DFT results

Calculations on AgCd2GaSe4 (I-42m) with r2SCAN+rVV10 yield a formation enthalpy of -0.62 eV atom⁻¹.
With PBEsol+DMFT at 600 K, we obtain for HfW3N4 (Pm-3m) a DMFT magnetic-ion character of the band-edge states (lesser of the two edge values, 0 if there is no gap or a broad band defines it) of 0.00 %.
With r2SCAN+rVV10, we obtain for NaIr(SO4)2 (C2/m) a total magnetic moment per atom of 0.00 μ_B/atom.
Calculations on Ti3SbN (Imma) with r²SCAN yield a formation enthalpy of -1.06 eV atom⁻¹.
Calculations on the (11-23) Ho3ScO6 surface (R-3) with r2SCAN+rVV10 yield a surface energy of 1.66 J/m2.
With r²SCAN, we obtain for Ta3AlC (Cmcm) a mass per unit volume of 13.08 g/cm³, a decomposition energy ΔE_d (compound minus competing phases) of 34 meV/atom, a cohesive energy (E_coh) of 7.53 eV atom⁻¹ and an electronic density of states at the Fermi level N(E_F) of 0.34 per eV per atom.
Calculations on Mn2Fe3Al (Cmmm) with r²SCAN yield a bulk modulus K of 132 GPa.
Calculations on Li2S2O7 (Pnma) with r²SCAN yield an atomic volume of 11.9 Å³/atom.
With GW (G0W0 from HSE06), we obtain for Al2GeS (I-42d) a calculated bandgap of 2.12 eV.
With r²SCAN, we obtain for A15 Mo3Sn (Pm-3n) a total magnetic moment per atom of 0.00 μ_B/atom.
Calculations on LuNi2Ge3 (I4/mmm) with r²SCAN yield a shear modulus of 60 GPa and a Young's modulus (Y) of 154 GPa.
Calculations on Zn2V3O8 (P63mc) with spin-polarised G0W0 from HSE06 yield an onset of empty d states above E_C in HSE06-based G0W0 of 0.00 eV.
With r2SCAN+rVV10, we obtain for Sr(SH)I (P2_1/m) a shear modulus of 10 GPa and a Young's modulus (Y) of 28 GPa.
Calculations on Ba2Sc2O5 (Ima2) with r2SCANh yield an atomic volume of 16.2 Å³/atom.
Calculations on the (010) surface of MnNi5 (Cmmm) with r²SCAN yield a surface energy of 2.54 J/m2.
With the RPA on the volume (on r2SCAN's orbitals), we obtain for Cu2GaBS4 (I-42m) a volume in the random-phase approximation of 16.32 Å³/atom.
Calculations on the (10-12) SrBi2O6 surface (P-31m) with r²SCAN yield a surface energy of 1.03 J/m2.
Calculations on Sr3In(BO3)3 (R-3) with r²SCAN yield an atomic volume of 12.3 Å³/atom.
With r2SCAN+U+rVV10, we obtain for K6Li2MnW6O24·12H2O (R-3m) (remark: the magnetic order is undecided) a maximum local moment m_max of 2.70 μ_B, a net magnetization of 0.04 T and an energy by which FM order is favored over the best competing order of 0.0 meV per magnetic atom.
With HSE06, we obtain for cubic ceria a calculated bandgap of 3.63 eV. In experiments on it, the band gap is 3.2 eV (cubic).
With r2SCAN, from the optical spectrum, we obtain for NaPt6Ge4 (P-6m2) (wavelength: 633, thickness: 10) a ħω_p (Drude) of 3.50 eV.
Calculations on LiMgAlH6 (P63) with r²SCAN yield a mass per unit volume of 1.15 g/cm³, a decomposition energy ΔE_d (compound minus competing phases) of 64 meV/atom and a cohesive energy (E_coh) of 2.51 eV atom⁻¹.
With r²SCAN, we obtain for CaFe5As3 (P21/m) a total magnetic moment per atom of 0.40 μ_B/atom.
Calculations on HgZn2Te3 (Cc) with r2SCAN+rVV10 yield an atomic volume of 30.1 Å³/atom.
Calculations on antifluorite sodium selenide with r2SCAN+rVV10 yield a total magnetic moment per atom of 0.00 μ_B/atom.
With r²SCAN, we obtain for TlLa3O6 (Ibca) (non-spin-polarized) a formation enthalpy of -2.90 eV atom⁻¹.
With r2SCAN+rVV10, we obtain for the (01-15) BaSrNI surface (R-3m) a surface energy of 0.47 J/m2.
With HSE06, we obtain for RaMo2TeO9 (P2_1) a calculated direct band gap of 4.17 eV and a calculated energy gap including spin-orbit interaction of 4.08 eV.
With r²SCAN, we obtain for Pd8In (I4/mmm) an atomic volume of 15.3 Å³/atom.
With r²SCAN, we obtain for Mg4MnB10 (P6/mmm) a mass per unit volume of 3.12 g/cm³, a decomposition energy ΔE_d (compound minus competing phases) of 26 meV/atom, a cohesive energy (E_coh) of 5.01 eV atom⁻¹ and an electronic density of states at the Fermi level N(E_F) of 0.25 per eV per atom.
With r2SCANh, we obtain for lanthanum zirconate (Fd-3m) a formation enthalpy of -3.84 eV atom⁻¹. In experiments on it, the formation enthalpy is -4102 kJ/mol (powder, 298 K, high-temperature oxide melt drop solution calorimetry).
Calculations on LaMnSbO6 (P312) with r²SCAN yield a bulk modulus K of 152 GPa.